[DFT (PBEsol)] ordered Ga0.5Al0.5N (space group P3m1): calculated bandgap energy = 2.56 eV
[DFT (PBEsol)] hcp nickel, AFM, alternating (0001) planes: a = 2.438 angstrom, cell parameter along the c axis = 4.026 angstrom, crystallographic density D_x = 9.408 g/cm3, average nearest-neighbor distance = 2.438 angstrom [experimental value: Ni (Fm-3m): density = 8.9 g/cm³ (fibre); Ni (hcp, P63/mmc): a = 2.495, c = 4.048 Å (298 K)]
[SCAN] MgCdZn2Si2O8 (space group C2), -0.5% (010) biaxial strain: conduction-band effective mass = 0.36 m_e
[DFT-LDA] Ta3SnS8 (space group Imm2): V/N = 18.6 Å³ per atom
[PET-OMat-S (machine-learned potential)] MgGa2As2 (space group Cmmm) (remark: doubtful: it relaxed to a cell whose proportions differ from the given one's by over 8%): V/N = 21.2 Å³ per atom
[MACE-MPA-0 (machine-learned potential)] SnGeSi2O8 (space group Immm), +3% shear strain between [001] and [100]: strain energy = 2.822 meV per atom, shear stress τ = 3.148 GPa
[HSE06@PBE] tantala (Ta2O5) (space group Cmmm), (100) biaxial strain, ε_∥ = +2%, ε_⊥ = 0: calculated minimum direct band gap = 4.377 eV [experimental value: unstrained Ta2O5 (Amm2): band gap = 4.0 eV (powder, diffuse reflectance)]
[DFT-LDA] InGa2Al3N6 (space group Cm) (remark: doubtful: it includes the strain energy of another functional's geometry): ΔH_f = -1.07 eV/atom
[DFT-LDA] YSc2Ga2N5 (space group Imm2), constrained to the YSc2In2N5 lattice: calculated minimum direct band gap = 0.773 eV
[vdW-DF-cx] Sc2InAl2N5 (space group R3m), R3m site ordering, fraction of unlike pairs = 12% (remark: doubtful: it includes the strain energy of another functional's geometry): ΔH_f = -1.49 eV/atom
[rigid-ion Morse (force field)] SZO (SrZrO3) (space group Imma): relative energy E_rel (reference: Cmcm structure) = 1.35 meV per atom
[DFT (PBEsol)] NiPtAgAl (space group F-43m): lowest zone-centre optic mode frequency (negative when imaginary) = 129.4 cm⁻¹
[PET-OMat-S (machine-learned potential)] Hf2TiCrN4 (space group P2/m), +0.5% (100) biaxial strain: strain energy = 0.735 meV per atom, average in-plane stress (tensile positive) = 2.218 GPa
[DFT (PBE)] zircon-type gadolinium vanadate, -1% (001) biaxial strain: V/N = 13.9 Å³ per atom [experimental value: unstrained GdVO4 (I41/amd): volume = 13.63 Å³/atom (diffraction)]
[PBE+D3(BJ)] SrH4O3 (space group Pmc21), -1.6% (100) biaxial strain: longest H–X distance (X = first-shell neighbor) = 1.018 angstrom, strain component in the direction normal to (100) = 1.014 %
[SevenNet-0 (machine-learned potential)] zirconium monophosphide (ZrP) (space group Fm-3m): B_0 = 144 GPa
[MACE-MPA-0 (machine-learned potential)] Ga3V3N8 (space group P-6), uniaxial strain ∥ [11-20]: -0.8%: strain energy = 0.137 meV per atom, uniaxial normal stress (compression negative) = -0.417 GPa
[PBE+D3(BJ)] VSe2 (space group P-3m1) (remark: not the ground state): V/N = 18.8 Å³ per atom
[rev-vdW-DF2] 3R-molybdenum disulphide: lowest zone-centre optic mode frequency (negative when imaginary) = 281.2 cm⁻¹
[PET-MAD-S 1.6 (machine-learned potential)] HfZr2WBr12 (space group R-3m): ΔH_f = -1.13 eV/atom
[SevenNet-l3i5 (machine-learned potential)] WC-type tungsten mononitride, -1.6% (0001) biaxial strain: strain energy = 10.64 meV per atom, average in-plane stress (tensile positive) = -10.43 GPa
[MEAM (force field)] MnFe2Ni9 (space group P4/mmm), +2.25% (001) biaxial strain: V/N = 11.5 Å³ per atom
[AM05] YLuO3 (space group P3m1): hole effective mass (harmonic mean over directions) = 0.832 m_e, G_VRH = 46.36 GPa, VRH Young's modulus = 126.4 GPa, c11 = 265.1 GPa, c12 = 152.7 GPa
[r2SCAN meta-GGA] sillimanite (Al2SiO5), uniaxial strain ∥ [001]: +2%: calculated bandgap energy = 5.79 eV [experimental value: unstrained Al2SiO5 (Pnma): band gap = 9.1 eV (single crystal, XPS valence edge plus core-level electron energy loss onset)]
[DFT (PBEsol)] Sr2Cu3O4Br2 (space group I4/mmm), uniaxial strain ∥ [001]: +0.5%: DOS near E_F (about ±0.4 eV) = 0.250 states/eV per atom, spin polarization around the Fermi energy = 10.06 %, maximum atom-resolved spin moment = 0.455 μ_B, strain energy = 0.006 meV per atom, uniaxial normal stress (compression negative) = 0.188 GPa
[r2SCAN meta-GGA] CaAgCoAs2 (space group I-4m2), -0.5% biaxial strain in the (001) plane: calculated bandgap energy = 0.00 eV
[DFT (PBEsol)] ordered Mg0.25Zn0.75Te (space group Pm): ΔH_f = -0.49 eV/atom
[DFT (PBEsol)] Fe2CoNiB4 (space group Pm), +3% (010) biaxial strain (remark: doubtful): strain energy = 16.64 meV per atom
[WC] Bi3ZnN (space group Pm-3m): DOS near E_F (about ±0.2 eV) = 0.523 states/eV per atom
[r2SCAN meta-GGA] potassium lead tribromide (KPbBr3) (space group Pm-3m), at 2 gigapascals: V/N = 38.1 Å³ per atom
[AM05] wurtzite AlP (space group P63mc), on the lattice of GaP: hole effective mass (harmonic mean over directions) = 0.455 m_e
[HSE06@PBE] Ga3Al3NAs5 (space group Pmm2), -0.8% biaxial strain in the (001) plane: calculated minimum direct band gap = 1.162 eV